First-principles data

[evGW@r2SCAN] SnBr₂ (#62), -1.5% uniaxial deformation along [001]: calculated Eg = 3.82 eV [observed: unstrained SnBr2 (Pnma): band gap = 3.5 eV (single crystal, 300 K, optical absorption)]
[DFT (LDA)] AgF₂ (#64), (010) in-plane biaxial strain of +1.5%: calculated Eg = 0.00 eV [observed: unstrained AgF2 (alpha-AgF2, Pbca): band gap = 2.2 eV (ceramic, spectroscopic ellipsometry)]
[DFT-HSE06] SrPd₂Pb₂ (#129), lattice parameters set to SrPd₂Sn₂ values: calculated Eg = 0.00 eV
[PBEsol+DMFT] Cr₃Ir₇ (#12): calculated Eg = 0.00 eV
[PBEsol+DMFT] HNiS₂ (#31): calculated Eg = 0.00 eV
[TM] La₂InGa (#123): calculated Eg = 0.00 eV
[HSEsol] IrCoCu₂Al₆ (#156): calculated Eg = 0.00 eV
[HSE12] PtIn₂SnO₆ (#146), lattice parameters set to NiIn₂SnO₆ values: calculated Eg = 0.00 eV
[DFT-HSE06] tetragonal perovskite SrSnO₃, (001) in-plane biaxial strain of -3%: calculated Eg = 4.07 eV [observed: unstrained SrSnO3 (Pnma): band gap = 4.16 eV]
[PBE0@PBE] W₄Te₃Se₅ (#8): calculated Eg = 1.93 eV
[r2SCAN+D3(BJ)] C₂H₂N₆O₄ (#14), P = 1.5 GPa: calculated Eg = 3.38 eV
[DFT (LDA)] Cs₂WO₃ (#190): calculated Eg = 2.01 eV
[OFR2] Rh, (110) in-plane biaxial strain of +2%, no out-of-plane cell relaxation: calculated Eg = 0.00 eV [observed: unstrained Rh (Fm-3m): band gap = 0 eV (a metal, no gap)]
[optB88-vdW] YLuN₂ (#164), P = 12 GPa: calculated Eg = 0.00 eV
[DFT-r2SCAN] Sb₄SeTe₅ (#44), P = 1.5 GPa: calculated Eg = 0.00 eV
[r2SCAN+SOC] Hf2V3Mo2 (R-3m): calculated Eg = 0.00 eV